Simulation summary

When ZrTiCo2Ir2Zn2 [P-4m2] is calculated with r2SCAN, the quadrupole coupling size (Co) is 6.94 MHz and the highest NQR line (Co) is 1.38 MHz.
We ran HSE06 on C7H14ClN10O6Pr [P-1] (remark: 4f levels left out) and found that its computed least direct gap is 5.34 eV.
When ordered CaGa1.5Al2.5 [P-4m2] is calculated with r2SCAN, the interband ε2 (0.5 eV) is 27, the interband ε2 (0.75 eV) is 16, the interband ε2 (1 eV) is 15, the interband ε2 (1.25 eV) is 24, the interband ε2 (1.5 eV) is 25 and the interband ε2 (2 eV) is 34.
When intermetallic Sr2Pd4InGa3 [P-4m2] is calculated with r2SCAN, the shear modulus is 20.2 GPa, the Young's modulus is 56.0 GPa, the Poisson ratio is 0.39, the density is 7.40 g/cm³, the hydrostatic bulk modulus is 83.9 GPa and the universal anisotropy index is 0.90.
We ran r2SCAN+U on silver magnesium chromium chloride (AgMgCrCl6) [P-31c] and found that its hole mass (in the ab plane) is 2.8 m_e and its hole mass (along c) is 1.3 m_e.
When C6H10AuCl [P41] is calculated with r2SCAN with spin–orbit coupling, the valence spin splitting is 10 meV, the valence spin splitting coefficient α is 0.06 eV Å, the conduction spin splitting is 35 meV and the conduction spin splitting coefficient α is 0.18 eV Å.
We ran r2SCAN on Eu6AsO12 [R-3] and found that its states at the Fermi level is 0.52 per eV per atom.
When magnesium manganese scandium oxide (MgMnSc2O6) [R-3] is calculated with r2SCAN+U, the effective density of valence states at 300 K is 1.7e+20 per cm³, the distance to the next valence band of its spin is 0.21 eV and the distance to the valence top of the other spin is 0.04 eV.
We ran r2SCAN on titanium tungsten aluminum carbide (Ti2W4Al3C3) [C2/c] and found that its plasma frequency is 3.14 eV, its rms Fermi velocity is 3.45 ×10⁵ m/s, its resistivity times mean free path is 18.5 ×10⁻¹⁶ Ω m², its lowest plasma frequency is 2.08 eV, its highest plasma frequency is 3.70 eV and its resistivity times mean free path along best axis is 14.1 ×10⁻¹⁶ Ω m².
When Mn3(SeO3)4 [P-1] is calculated with r2SCAN+U+rVV10, the energy above hull is 42 meV/atom and the density is 4.22 g/cm³.
We ran GW (G0W0 from r2SCAN) on HoVO4 [I41/amd] (remark: 4f levels left out) and found that its computed band gap is 5.2 eV. When it is measured, the band gap is 3.79 eV (optical absorption).
We ran r2SCAN+rVV10 on platinum indium bismuth selenide (PtIn2Bi2Se2) [C2/m] and found that its mean Bader basin volume (Pt) is 25.2 Å³, its mean Bader basin volume (In) is 20.8 Å³, its mean Bader basin volume (Bi) is 30.0 Å³ and its mean Bader basin volume (Se) is 29.3 Å³.